DFT results

compound; space group; system; method; remark; result; experiment
C6H18Cr2N12; R-3; at 1 GPa; r2SCAN+rVV10; -; largest atomic spin magnetic moment 2.689 μ_B; -
CdHg2Zn2Se5; No. 160; R3m-type order, 25% pairs of dissimilar atoms; DFT-r2SCAN; -; V/N 26.6 Å³ per atom; -
Mo2Ga2C; No. 194; +1.6% axial strain along [0001] at fixed cross-section; WC; -; density of states within about 0.2 eV of the Fermi energy 0.418 states/eV per atom; -
OsCl4; No. 65; under biaxial strain of +2% in the (001) plane; HSE06+D3; -; "lattice constant a 8.238 angstrom; cell length b 8.890 angstrom; length of lattice vector c 3.580 angstrom; density 4.206 g/cm³; mean NN distance 2.302 angstrom; d_min(Cl–first shell) 2.253 angstrom"; "OsCl4 (Cmmm): a = 7.929, b = 8.326, c = 3.56 Å (experimental cell quoted from Inorg. Chem. 16, on the paper's own axes); unstrained OsCl4 (cubic, P4332): density 4.38 g/cm³"
ZnNi5; No. 65; -; DFT (LDA); -; net magnetic moment μ 0.30 Bohr magnetons per atom; -
In2GaAlN4; No. 38; -; B3PW91; -; computed band gap 2.19 eV; -
BaCrO4; No. 88; -; DFT-r2SCAN; -; electron band mass 3.62 mₑ; -
Ta2Nb2VN5; P-6m2; -; PET-OMAD-S (machine-learned potential); -; "C44 188.3 GPa; Poisson's ratio νH in the Hill approximation 0.232; vL (polycrystal) 7.307 km s⁻¹; polycrystalline shear wave velocity 4.315 km s⁻¹; ΘD (elastic) 655.5 K"; -
Cu2MnSiS3Se; Cm; at 2.5 GPa; PET-OMat-S (machine-learned potential); -; V/N 18.7 Å³ per atom; -
Ti3CrCN; No. 38; -; DFT-HSE06; -; computed band gap 0.00 eV; -
BaRuPF; No. 129; -; DFT-HSE06; -; density of states within about 0.2 eV of the Fermi energy 0.122 states/eV per atom; -
Ca8Pd; Fm-3m; -; HISS; -; incompressibility 19 GPa; -
Sn4C2TeSe; No. 187; 3 GPa; HISS; -; V/N 19.1 Å³ per atom; -
YGaCl6; Fm-3m; -; AM05; -; V/N 31.1 Å³ per atom; -
HfIr5In4; No. 123; -; DFT-PBEsol; -; V/N 16.7 Å³ per atom; -
MgBe4SSe4; R3m; +1% biaxial strain in the (10-10) plane; DFT-r2SCAN; -; "length of lattice vector c 46.61 angstrom; density 3.658 g/cm³; mean NN distance 2.235 angstrom; d_min(Mg–first shell) 2.452 angstrom; largest Mg–ligand distance in the first coordination shell 2.593 angstrom; relative change in the (10-10) interplanar spacing -0.584 %"; -
CaCdPH; No. 186; under biaxial strain of -2% in the (0001) plane; DFT-r2SCAN; -; V/N 18.7 Å³ per atom; -
K2NiF4-type Ba2SnO4; -; -; DFT-r2SCAN; -; "C33 197.9 GPa; C44 43.51 GPa; Poisson's ratio νH in the Hill approximation 0.283; vL (polycrystal) 5.290 km s⁻¹; polycrystalline shear wave velocity 2.912 km s⁻¹; ΘD (elastic) 379.9 K"; -
K2Li4UO6; No. 164; -; PBEsol+U+D3(BJ); -; computed band gap 3.22 eV; -
NaLi2AcBi2; No. 164; -; DFT-PBEsol; -; "C33 65.00 GPa; C44 30.56 GPa; Poisson's ratio νH in the Hill approximation 0.192; vL (polycrystal) 3.216 km s⁻¹; polycrystalline shear wave velocity 1.987 km s⁻¹; ΘD (elastic) 218.8 K"; -
Lu2Hf2O7; No. 12; -; DFT-r2SCAN; -; computed band gap 4.61 eV; -
Pb2FeAsO6; Fm-3m; -; PET-OMat-S (machine-learned potential); "not the ground state; without LO-TO splitting"; highest phonon wavenumber at q = 0 (without LO–TO splitting) 728 1/cm; -
GaAlNSb; No. 8; Cm-type order, 58% pairs of dissimilar atoms; DFT-r2SCAN; doubtful: a label or description may not fit the structure that was computed; "density of states within about 0.4 eV of the Fermi energy 0.161 states/eV per atom; total-energy difference E − E(ordered Pmc21) 25.05 meV atom⁻¹"; -
CO2; R-3c; at 2 GPa; DSH; -; computed smallest valence-to-conduction band gap at the same k-point 12.08 eV; -
NaMoIn2F6; No. 123; P4/mmm-type order, 67% pairs of dissimilar atoms; DFT-PBEsol; -; "largest atomic spin magnetic moment 2.412 μ_B; total-energy difference E − E(ordered Fm-3m) 65.35 meV atom⁻¹"; -
CeSeF; P63/mmc; on the lattice of CeSF; PBEsol+SOC; -; "density of states within about 0.2 eV of the Fermi energy 2.850 states/eV per atom; largest atomic spin magnetic moment 0.783 μ_B; largest single-atom μ_orb (magnitude) 0.854 μ_B"; -
Ru6Al5Si; No. 65; -; DFT-PBEsol; -; ΘD (elastic) 539.2 K; -
Ag2InGaS4; No. 121; -; evGW0@r2SCAN; -; computed smallest valence-to-conduction band gap at the same k-point 1.566 eV; -
GaAlAs2; C2/m; -; DFT-PBEsol; -; incompressibility 65 GPa; -
C13H12N2O2; No. 2; -; DFT (LDA); doubtful; hole effective mass (harmonic mean over directions) 5.186 mₑ; -
LiSnCl3; No. 6; -; SOGGA; -; V/N 27.1 Å³ per atom; -
Hf2ZrPbO8; No. 111; -; WC; doubtful: it includes the strain energy of another functional's geometry; E_f -3.02 eV atom⁻¹; -